Calculated properties

α-quartz germania, (0001) surface plane, thickness t = 13.4 Å; PBE+D3(BJ); calculated smallest direct gap: 3.376 eV; vs measured: bulk GeO2 (hexagonal, quartz type, P3121): band gap = 6.6 eV
rhombohedral cadmium metagermanate [R-3c], (11-20) surface plane, thickness t = 7.9 Å; PBEsol; calculated smallest direct gap: 1.040 eV
rhombohedral ordered GaTe0.5Se0.5 [R3m]; HSE06@PBE; calculated smallest direct gap: 0.992 eV; vs measured: GaTe0.5Se0.5 (alloy, monoclinic, C2/m): band gap = 1.8 eV (nanostructure, photoluminescence)
CdHgTe2 [P3m1], (11-20) surface, 9.2 Å film; HSE06; calculated smallest direct gap: 1.819 eV
monoclinic SnSSe [C2/m], two-dimensional crystal, 3 ML; LDA; calculated smallest direct gap: 0.946 eV
chalcopyrite BeSnP2; HSE06@PBE; calculated smallest direct gap: 1.680 eV
ferroelectric orthorhombic hafnia; PBE; calculated smallest direct gap: 4.579 eV; vs measured: HfO2 (phase not stated): smallest direct gap = 5.9 eV
rhombohedral Pb3Sn2SSe4 [R3m], (11-20) surface plane, thickness t = 8.5 Å; LDA; calculated smallest direct gap: 0.957 eV
aluminum antimonide, (110) surface plane, thickness t = 8.8 Å; HSE06; calculated smallest direct gap: 1.900 eV; vs measured: bulk AlSb (zincblende, F-43m): smallest direct gap = 2.3 eV (0 K, at zone centre)
CsGaS2-mC16, (001) surface plane, thickness t = 11.0 Å; PBEsol; calculated smallest direct gap: 2.762 eV
In2AlP2Sb [Imm2], (100) surface, 10.5 Å film; PBE0@PBE; calculated smallest direct gap: 2.294 eV
3C-silicon carbide [F-43m], (110) surface plane, slab thickness 6.2 Å, H-passivated; r2SCAN; calculated smallest direct gap: 2.853 eV; vs measured: bulk SiC (cubic, F-43m): smallest direct gap = 6.0 eV (300 K)
tetragonal GaAlWO6 [P-421m]; PBE0@PBE; calculated smallest direct gap: 3.878 eV
Bi2O2Se [I4/mmm], (101) surface, 11.2 Å film; HSE06@PBE; calculated smallest direct gap: 2.204 eV
cubic lithium hydride [Fm-3m]; PBE; calculated smallest direct gap: 2.973 eV
tetragonal In2BAlN4 [I-4], (100) surface plane, thickness t = 11.4 Å; revPBE+D3(BJ); calculated smallest direct gap: 0.500 eV
ZrTiO4 [Pc], (010) surface, 14.9 Å film; WC; calculated smallest direct gap: 2.985 eV; vs measured: bulk ZrTiO4 (alloy, Pbcn): band gap = 3.65 eV (diffuse reflectance at room temperature)
YScInN3 [Imm2], (010) surface, 9.4 Å film; HSE06; calculated smallest direct gap: 2.583 eV
CsLaNF [R3m]; PBE0@PBE; calculated smallest direct gap: 3.263 eV
rhombohedral ordered AlAs0.5Sb0.5 [R3m], (11-20) surface plane, thickness t = 6.3 Å; HSE06; calculated smallest direct gap: 0.718 eV
InSe [R3m], sheet, 3 layers; LDA; calculated smallest direct gap: 0.730 eV; vs measured: bulk InSe (rhombohedral, R3m): smallest direct gap = 1.35 eV
orthorhombic ordered Ga0.4Al0.6P0.4As0.6 [Imm2], (100) surface plane, thickness t = 4.0 Å; PBEsol; calculated smallest direct gap: 1.738 eV
Hg2STe [P3m1], (11-20) surface, 8.8 Å film; HSE06; calculated smallest direct gap: 1.544 eV
HfZrO4 [P21/m]; PW91; calculated smallest direct gap: 4.386 eV